Computed values

With HSE06@PBE, we obtain for AlP (F-43m) (cell parameters taken from AlAs) a theoretical minimum direct band gap of 3.125 eV. In experiments on unstrained AlP (zincblende, F-43m), the smallest direct gap is 3.63 eV (at zone centre, extrapolated to 0 K).
Calculations on beta-Li3Sb (biaxially strained by -0.8% in the (001) plane) with PBEsol+D3(BJ) yield a theoretical minimum direct band gap of 2.751 eV. In the lab, Li3Sb (Fm-3m) shows a smallest direct gap of 3.1 eV (film, optical).
Calculations on zinc-blende BeS (F-43m) (under 6 GPa) with GW (G0W0@PBE) yield a theoretical minimum direct band gap of 7.284 eV.
With GW (G0W0@PBEsol), we obtain for zinc-blende BP (biaxially strained by -1.5% in the (111) plane) a theoretical minimum direct band gap of 4.056 eV. When BP (F-43m) is measured, the smallest direct gap is 4.25 eV (film, photo- and electroreflectance).
Calculations on rock-salt BaSe (uniaxially strained by -3% along [111]) with GLLB-SC yield a theoretical minimum direct band gap of 3.963 eV. When unstrained BaSe (NaCl structure, Fm-3m) is measured, the smallest direct gap is 3.66 eV (2 K, at X).
With HSE06, we obtain for Cs2NaInF6 (Fm-3m) a theoretical minimum direct band gap of 7.848 eV.
With GW (G0W0@PBE), we obtain for wurtzite BeO (P63mc) a theoretical minimum direct band gap of 10.38 eV. Measurements on BeO (P63mc) find a band gap of 10.5 eV (300 K, average over anisotropy).
Calculations on GaAs (sheared by +2.25% between the [110] and [001] axes) with GW (G0W0@PBE) yield a theoretical minimum direct band gap of 0.749 eV. Experimentally, unstrained GaAs (zincblende, F-43m) has a band gap of 1.4 eV.
With WC, we obtain for In2AlN3 (P-3m1) (+3% shear strain between [0001] and [11-20]) a theoretical minimum direct band gap of 1.196 eV.
Calculations on LiMgAs (F-43m) (at 10 GPa) with PBEsol yield a theoretical minimum direct band gap of 2.458 eV.
Calculations on cubic perovskite CsCaF3 (Pm-3m) with PBEsol0 yield a theoretical minimum direct band gap of 9.936 eV.
Calculations on ordered Ga0.25Al0.75N (I-42m) (biaxially strained by -4.5% in the (100) plane) with AM05 yield a theoretical minimum direct band gap of 3.021 eV. When Ga0.25Al0.75N (alloy, wurtzite, P63mc) is measured, the band gap is 5.25 eV (film, 300 K, deep-UV photoluminescence).
With HSE06, we obtain for antifluorite Li2Te a theoretical minimum direct band gap of 3.948 eV.
With PBEsol0, we obtain for AlBAs2 (P-4m2) a theoretical minimum direct band gap of 2.019 eV.
With PBE+D3(BJ), we obtain for 2H-SnS2 (biaxially strained by +1% in the (0001) plane) a theoretical minimum direct band gap of 1.413 eV. Experiment gives unstrained SnS2 (P-3m1) a smallest direct gap of 2.88 eV (optical measurement).
With HSE06, we obtain for GaBAs2 (P-4m2) a theoretical minimum direct band gap of 1.338 eV.